Within PBE, a (10-10) slab of NiAl (nickel monoaluminide) (R-3m) (4.7 Å film) is found to have a work function φ of 4.2 eV. When NiAl (CsCl structure (B2), Pm-3m) is measured, the work function is 4.81 eV ((110) face, photoemission low-energy cutoff).